Calculated properties

We ran r2SCAN meta-GGA on Cr6Ru in R-3 and found that its highest magnetic moment on any atom is 2.53 Bohr magnetons, its magnetization is 0.00 T, its abs((N_↑ − N_↓)/(N_↑ + N_↓)) at EF is 0.00 % and its lowest energy among non-FM spin configurations, referenced to FM is -279 meV per magnetic atom.
When Ni3Al2O8 in No. 12 is calculated with r2SCAN meta-GGA, the highest magnetic moment on any atom is 1.02 Bohr magnetons, the magnetization is 0.20 T, the abs((N_↑ − N_↓)/(N_↑ + N_↓)) at EF is 100 % and the lowest energy among non-FM spin configurations, referenced to FM is 20 meV per magnetic atom.
We ran r2SCAN meta-GGA on Fe5N in No. 10 and found that its highest magnetic moment on any atom is 3.12 Bohr magnetons, its magnetization is 2.37 T, its abs((N_↑ − N_↓)/(N_↑ + N_↓)) at EF is 58 % and its lowest energy among non-FM spin configurations, referenced to FM is 34 meV per magnetic atom.
When MnFe6In3GaTiO18 in No. 143 is calculated with r²SCAN+U (remark: the magnetic order is undecided), the highest magnetic moment on any atom is 4.04 Bohr magnetons, the magnetization is 0.18 T and the lowest energy among non-FM spin configurations, referenced to FM is -166 meV per magnetic atom.
When ZrFe5Ge in Pnma is calculated with r2SCAN meta-GGA, the highest magnetic moment on any atom is 2.65 Bohr magnetons, the magnetization is 1.38 T, the abs((N_↑ − N_↓)/(N_↑ + N_↓)) at EF is 20 % and the lowest energy among non-FM spin configurations, referenced to FM is 67 meV per magnetic atom.
We ran r²SCAN+U on Mn2Sc2SiF6 in Fd-3m and found that its highest magnetic moment on any atom is 4.39 Bohr magnetons, its magnetization is 0.66 T and its lowest energy among non-FM spin configurations, referenced to FM is 8 meV per magnetic atom.
We ran r²SCAN+rVV10 on GeIr2O7 in No. 10 and found that its highest magnetic moment on any atom is 0.39 Bohr magnetons, its magnetization is 0.00 T, its abs((N_↑ − N_↓)/(N_↑ + N_↓)) at EF is 0.00 % and its lowest energy among non-FM spin configurations, referenced to FM is -22 meV per magnetic atom.
We ran r²SCAN+rVV10 on AuRuF7 in No. 2 and found that its highest magnetic moment on any atom is 1.04 Bohr magnetons, its magnetization is 0.00 T and its lowest energy among non-FM spin configurations, referenced to FM is -15 meV per magnetic atom.
When Nb2MoO6 in No. 33 is calculated with HSE06 hybrid DFT, the highest magnetic moment on any atom is 1.16 Bohr magnetons, the magnetization is 0.00 T and the lowest energy among non-FM spin configurations, referenced to FM is -22 meV per magnetic atom.
We ran r²SCAN+rVV10 on CoInIrS4 in No. 122 (remark: the magnetic order is undecided) and found that its highest magnetic moment on any atom is 2.31 Bohr magnetons, its magnetization is 0.07 T and its lowest energy among non-FM spin configurations, referenced to FM is -21 meV per magnetic atom.
We ran r2SCAN meta-GGA on Sc2IrO6 in No. 162 (remark: the magnetic order is undecided) and found that its highest magnetic moment on any atom is 0.96 Bohr magnetons and its magnetization is 0.00 T.
We ran r2SCAN meta-GGA on Sr4Fe6PoO12Te in No. 107 and found that its highest magnetic moment on any atom is 3.47 Bohr magnetons, its magnetization is 0.00 T and its lowest energy among non-FM spin configurations, referenced to FM is -484 meV per magnetic atom.
When Hf2Cr in P4/nmm is calculated with r²SCAN+rVV10, the highest magnetic moment on any atom is 3.20 Bohr magnetons, the magnetization is 0.00 T, the abs((N_↑ − N_↓)/(N_↑ + N_↓)) at EF is 0.00 % and the lowest energy among non-FM spin configurations, referenced to FM is -453.2 meV per magnetic atom.
When LuMgTiH7 in No. 14 is calculated with r²SCAN+rVV10 (remark: the magnetic order is undecided), the highest magnetic moment on any atom is 0.64 Bohr magnetons, the magnetization is 0.00 T, the abs((N_↑ − N_↓)/(N_↑ + N_↓)) at EF is 0.00 % and the lowest energy among non-FM spin configurations, referenced to FM is -35 meV per magnetic atom.
We ran r2SCAN meta-GGA on NaAgFe2S4 in P21 and found that its highest magnetic moment on any atom is 3.41 Bohr magnetons, its magnetization is 0.00 T and its lowest energy among non-FM spin configurations, referenced to FM is -518 meV per magnetic atom.
When Mn6N in No. 12 is calculated with r2SCAN meta-GGA, the highest magnetic moment on any atom is 3.29 Bohr magnetons, the magnetization is 0.00 T, the abs((N_↑ − N_↓)/(N_↑ + N_↓)) at EF is 0.00 % and the lowest energy among non-FM spin configurations, referenced to FM is -206 meV per magnetic atom.
We ran r2SCAN meta-GGA on Mg4Mn3Ga3 in Pmma and found that its highest magnetic moment on any atom is 3.56 Bohr magnetons, its magnetization is 0.00 T, its abs((N_↑ − N_↓)/(N_↑ + N_↓)) at EF is 0.00 % and its lowest energy among non-FM spin configurations, referenced to FM is -47 meV per magnetic atom.
When BaMnIrO6 in P-31c is calculated with r2SCAN meta-GGA, the highest magnetic moment on any atom is 2.41 Bohr magnetons, the magnetization is 0.00 T and the lowest energy among non-FM spin configurations, referenced to FM is -169.6 meV per magnetic atom.
We ran r²SCAN+U on Ti2RuO6 in No. 65 and found that its highest magnetic moment on any atom is 1.04 Bohr magnetons, its magnetization is 0.00 T and its abs((N_↑ − N_↓)/(N_↑ + N_↓)) at EF is 0.00 %.
When VSb3S6 in No. 12 is calculated with r²SCAN+rVV10 (remark: the magnetic order is undecided), the highest magnetic moment on any atom is 1.72 Bohr magnetons, the magnetization is 0.10 T and the lowest energy among non-FM spin configurations, referenced to FM is 0.0 meV per magnetic atom.
We ran r²SCAN+U on BaLaFe3O7 in No. 35 and found that its highest magnetic moment on any atom is 3.74 Bohr magnetons, its magnetization is 0.00 T and its lowest energy among non-FM spin configurations, referenced to FM is -176 meV per magnetic atom.
When Nb3MnP4 in No. 38 is calculated with r²SCAN+rVV10, the highest magnetic moment on any atom is 3.28 Bohr magnetons, the magnetization is 0.00 T, the abs((N_↑ − N_↓)/(N_↑ + N_↓)) at EF is 0.00 % and the lowest energy among non-FM spin configurations, referenced to FM is -140 meV per magnetic atom.
When MnRuCu3As in No. 26 is calculated with r2SCAN meta-GGA (remark: the magnetic order is undecided), the highest magnetic moment on any atom is 3.95 Bohr magnetons, the magnetization is 0.61 T, the abs((N_↑ − N_↓)/(N_↑ + N_↓)) at EF is 1 % and the lowest energy among non-FM spin configurations, referenced to FM is 0.0 meV per magnetic atom.
When Co4AsO7 in No. 216 is calculated with r²SCAN+U, the highest magnetic moment on any atom is 2.33 Bohr magnetons, the magnetization is 0.00 T, the abs((N_↑ − N_↓)/(N_↑ + N_↓)) at EF is 0.00 % and the lowest energy among non-FM spin configurations, referenced to FM is -158 meV per magnetic atom.
We ran r2SCAN meta-GGA on FeB in No. 141 and found that its highest magnetic moment on any atom is 2.19 Bohr magnetons, its magnetization is 1.52 T, its abs((N_↑ − N_↓)/(N_↑ + N_↓)) at EF is 39 % and its lowest energy among non-FM spin configurations, referenced to FM is 29 meV per magnetic atom. In experiments on FeB (Pnma), the ordered moment is 1.1 μB (for Fe, 4 K, magnetisation) and the saturation moment per atom is 0.56 μB (extrapolated to 0 K).
We ran r²SCAN+U on SrYCuFeO5 in No. 99 and found that its highest magnetic moment on any atom is 3.71 Bohr magnetons, its magnetization is 0.00 T and its lowest energy among non-FM spin configurations, referenced to FM is -127 meV per magnetic atom.
When Mn2TiTcO6 in No. 7 is calculated with r²SCAN+U, the highest magnetic moment on any atom is 4.11 Bohr magnetons, the magnetization is 0.00 T and the lowest energy among non-FM spin configurations, referenced to FM is -92 meV per magnetic atom.
We ran r²SCAN+rVV10 on LaScC2 in Pm (remark: the magnetic order is undecided) and found that its highest magnetic moment on any atom is 0.05 Bohr magnetons, its magnetization is 0.06 T and its abs((N_↑ − N_↓)/(N_↑ + N_↓)) at EF is 14 %.
When ZrTiMoMn3 in No. 186 is calculated with r2SCAN meta-GGA, the highest magnetic moment on any atom is 2.82 Bohr magnetons, the magnetization is 0.00 T and the abs((N_↑ − N_↓)/(N_↑ + N_↓)) at EF is 0.00 %.
When Sc3Co2Pd4Sn3 in I4/mmm is calculated with r2SCAN meta-GGA (remark: the magnetic order is undecided), the highest magnetic moment on any atom is 1.52 Bohr magnetons, the magnetization is 0.15 T, the abs((N_↑ − N_↓)/(N_↑ + N_↓)) at EF is 19 % and the lowest energy among non-FM spin configurations, referenced to FM is 4 meV per magnetic atom.
When CaRuO5 in No. 9 is calculated with r2SCAN meta-GGA (remark: the magnetic order is undecided), the highest magnetic moment on any atom is 0.07 Bohr magnetons, the magnetization is 0.00 T and the lowest energy among non-FM spin configurations, referenced to FM is 0.0 meV per magnetic atom.
We ran r2SCAN meta-GGA on FeIn2Te4 in No. 8 (remark: the magnetic order is undecided) and found that its highest magnetic moment on any atom is 3.36 Bohr magnetons, its magnetization is 0.06 T and its lowest energy among non-FM spin configurations, referenced to FM is -109 meV per magnetic atom.